First-principles data

DFT-PBEsol run on Ta-Ir-Cu compound TaIrCu₄ (space group F4̄3m), silver atom occupying a copper lattice site (Ag_{Cu}), site fraction 1/16 finished: DOS near EF (about ±0.4 eV) = 0.366 states/eV per atom
optPBE-vdW run on Ba-Ca-Pt compound BaCaPt (space group P4/nmm), (100) face, 11.8 Å thin film finished: DOS near EF (about ±0.2 eV) = 0.547 states/eV per atom
DFT (r2SCAN) run on tantalum iridium silicide (TaIrSi) (space group P2₁/m), bismuth atom occupying a silicon lattice site (Bi_{Si}) (next to 5 Ir and 4 Ta), site fraction 1/12 finished: DOS near EF (about ±0.4 eV) = 0.353 states/eV per atom
hybrid DFT (HSE06) run on (101̄0) Zn₃S₂Te surface (space group P6₃mc), 3.4 Å thin film finished: average nearest-neighbor distance = 2.245 Å, film thickness t from the outermost nuclear positions = 3.250 Å, shortest interatomic distance = 2.099 Å
DFT (LDA) run on (001) bcc vanadium metal surface, 5.9 Å thin film finished: magnetic moment = 0.27 Bohr magnetons per atom
optPBE-vdW run on titanium tantalum telluride (TiTa₂Te₄) (space group C2/m), (110) face, 6.9 Å thin film (remark: doubtful: it includes the strain energy of another functional's geometry) finished: surface energy σ = 0.73 J/m^2
SOGGA run on Mg-Y-Zn-In compound MgYZn₂In (space group F222) finished: DOS near EF (about ±0.4 eV) = 0.469 states/eV per atom
DFT-PBEsol run on ordered Hf₀.₅Ti₀.₅O₂ (space group I4₁md) finished: formation energy per atom = -3.28 eV atom⁻¹; vs measured: HfTiO4 (orthorhombic alpha-PbO2 type, disordered, Pbcn): formation enthalpy = -2034 kJ/mol (powder, 298 K, oxide-melt solution calorimetry with tabulated oxide enthalpies)
DFT (r2SCAN) run on Ta-V-Fe compound Ta₆VFe (space group I4/mmm), (100) face, 6.7 Å thin film finished: surface energy σ = 2.73 J/m^2
SOGGA run on V-Ag compound V₃Ag₂ (space group Fmmm) finished: DOS near EF (about ±0.4 eV) = 0.850 states/eV per atom
LAK run on Ti4N2AsSb (space group P-6m2), Ge substituting for As, 1 in 4 finished: DOS near EF (about ±0.4 eV) = 0.511 states/eV per atom
MACE-MPA-0 (machine-learned potential) run on Ta2WMoSe8 (space group P-6m2), Sb substituting for Se (site 2 of 4), 1 in 32 (remark: doubtful: it includes the strain energy of another functional's geometry) finished: substitution energy E_sub = 1.66 eV
DFT (r2SCAN) run on magnesium cadmium zinc selenide (MgCdZnSe₃) (space group P6₃mc), (101̄0) face, 7.2 Å thin film finished: E_vac − E_VBM = 5.96 eV
DFT (r2SCAN) run on Ca-Pt-Pd-Ga compound CaPtPdGa₅ (space group Imm2), (010) face, 11.0 Å thin film finished: surface energy σ = 1.05 J/m^2
DFT (r2SCAN) run on AgCu2AuSn2 (space group C2/c) finished: DOS near EF (about ±0.4 eV) = 0.318 states/eV per atom
hybrid DFT (HSE06) run on silver mercury indium sulfide (AgHg₂InS₄) (space group I4̄2m) finished: computed bandgap energy = 0.90 eV
N12 run on ScSbSeTe₂, arsenic atom occupying a selenium lattice site (As_{Se}) in a sheet, site fraction 1/4 finished: substitution energy E_sub = 1.59 eV
HSEsol run on (100) Na₂CdSiSe₄ surface (space group I4̄), 16.7 Å thin film finished: computed bandgap energy = 2.80 eV
optB88-vdW run on sodium lithium lanthanum phosphide (NaLi₂LaP₂) (space group P3̄m1), (112̄0) face, 4.3 Å thin film finished: CBM depth below vacuum = 2.23 eV
optB86b-vdW run on SbAsTe3 (space group C2/m) finished: computed largest gap near EF = 0.213 eV, computed highest occupied to lowest unoccupied eigenvalue gap = 0.213 eV
DFT-PBEsol run on magnesium cadmium mercury telluride (Mg₃Cd₂HgTe₆) (space group Cm), neutral magnesium-on-cadmium antisite (Mg_{Cd}) (site 2 of 2), supercell of 36 atoms finished: computed largest gap near EF = 1.026 eV, computed highest occupied to lowest unoccupied eigenvalue gap = 1.026 eV
r2SCAN+D3(BJ)-ATM run on barium bismuth oxide (Ba₅Bi₂O₂) (space group C2/m), (010) face, 5.5 Å thin film finished: E_vac − E_VBM = 1.95 eV
PBEsol+DMFT run on V₄In₂CN (space group P3̄m1), oxygen atom occupying a carbon lattice site (O_{C}), site fraction 1/4 finished: largest lasting magnetic moment of any d shell in the paramagnetic regime = 0.318 Bohr magnetons, maximum equal-time d-shell moment = 1.872 Bohr magnetons
DFT (LDA) run on lithium strontium niobium oxide (LiSr₃NbO₆) (space group R3̄c), platinum atom occupying a lithium lattice site (Pt_{Li}), site fraction 1/4 (remark: doubtful) finished: computed largest gap near EF = 1.037 eV
hybrid DFT (HSE06) run on lithium cobalt oxide (Li₁₇CoO₁₈) (space group Cm), near configuration finished: shortest Co–Co distance = 2.657 Å
r2SCAN+D3(BJ) run on H₈CdC₄N₆S₄ (space group P1̄), neutral vacant carbon site (Va_{C}) (2-fold site), supercell of 46 atoms finished: M_tot per cell = 2 Bohr magnetons, maximum local spin moment = 0.711 Bohr magnetons
r2SCAN+SOC run on silver copper thallium chloride (AgCuTl₂Cl₆) (space group I4/mmm) finished: DOS near EF (about ±0.2 eV) = 0.188 states/eV per atom
DFT (r2SCAN) run on zinc bismuth fluoride (ZnBi₂F₈) (space group C2/m) finished: volume = 14.4 Å³ per atom
r2SCAN+rVV10 run on zirconium tin telluride (ZrSnTe₄) (space group Cmc2₁), two-dimensional crystal, N = 2 layers finished: CBM depth below vacuum = 4.11 eV
DFT-PBEsol run on zirconium rhodium silicide (Zr₂Rh₃Si) (space group R3̄m), neutral nitrogen in an interstitial position (Nᵢ), supercell of 24 atoms finished: DOS near EF (about ±0.4 eV) = 0.596 states/eV per atom
BEEF-vdW run on Al11InP2Sb10 (space group Amm2) (remark: doubtful: it includes the strain energy of another functional's geometry) finished: formation energy per atom = -0.19 eV atom⁻¹
DFT (r2SCAN) run on Cu3Au-type CrPt₃, niobium atom occupying a platinum lattice site (Nb_{Pt}), site fraction 1/24 finished: DOS near EF (about ±0.4 eV) = 0.971 states/eV per atom, spin polarisation near the Fermi level = 49.55 %, M_tot per cell = 26.02 Bohr magnetons, maximum local spin moment = 3.285 Bohr magnetons